crystal & space group & system & theory & remark & result & experimental value \\
\hline
cubic CoSe$_2$ & - & - & vdW-DF-cx & - & unit-cell parameter a 5.766 angstrom & a = 5.86 Å (cP12) \\
matlockite-type BaClF & - & - & PBE0 & - & compression modulus 43 GPa & bulk modulus 44 GPa (single crystal, 298 K, ultrasonic pulse echo and Brillouin scattering) \\
Cd$_2$O$_4$Si & Fddd & - & revPBE & - & ΔH$_f$ -1.69 eV per atom & - \\
spinel Cr$_2$S$_4$Zn & - & - & r²SCAN+rVV10 & - & c$_{33}$ 147 GPa; c$_{44}$ 56.1 GPa; c$_{66}$ 56.1 GPa & - \\
ErSi & Cmcm & - & OFR2 & - & ΔH$_f$ -0.86 eV per atom & - \\
seligmannite AsCuPbS$_3$ & - & - & rVV10 & - & unit-cell parameter a 7.770 angstrom; lattice constant b 8.186 angstrom; unit-cell parameter c 8.870 angstrom & a = 7.634, b = 8.076, c = 8.737 Å (diffraction, on the paper's own axes) \\
XA-type CoFe$_2$Si & - & - & PET-OMat (a learned potential that was trained on PBE), at its own relaxed structure and not DFT's & - & volume 11.0 A^3/atom & - \\
InNaO$_6$Te$_2$ & Pbca & - & HSE & - & calculated minimum direct band gap 4.40 eV & - \\
HLiO & P4/nmm & - & HSE & - & volume 9.4 A^3/atom & volume 9.08 Å³/atom (diffraction) \\
Co$_3$O$_4$ & Fd-3m & - & GGA-PBEsol & - & local spin moment on Co 2.01 μB & ordered moment 3.02 μB (normal spinel, for Co) \\
In$_4$Te$_3$ & Pnnm & - & PBE+D3 & - & volume 31.7 A^3/atom & volume 31.62 Å³/atom (diffraction) \\
orthorhombic PdSe2 & Pbca & - & PET-OMat, harmonic, on a structure that the potential relaxed and DFT didn't & without LO-TO splitting & highest-frequency Γ mode without LO–TO splitting 254 cm-1 & highest zone-centre phonon 271.5 cm⁻¹ (orthorhombic puckered pentagonal layered, 300 K, Raman) \\
GaNTi$_2$ & P6$_3$/mmc & - & vdW-DF-cx & - & unit-cell parameter a 2.984 angstrom; unit-cell parameter c 13.205 angstrom & a = 3 Å \\
Sc3CrO6 & R-3 & - & RPBE & - & local spin moment on Cr 2.43 μB & - \\
Bi$_2$O$_2$Se & I4/mmm & based on the r2SCAN crystal structure & CAM-B3LYP & - & calculated minimum direct band gap 4.63 eV & - \\
Ba$_2$BiInSe$_5$ & Cmc2$_1$ & - & rVV10 & - & volume 31.5 A^3/atom & volume 30.29 Å³/atom (293 K, diffraction) \\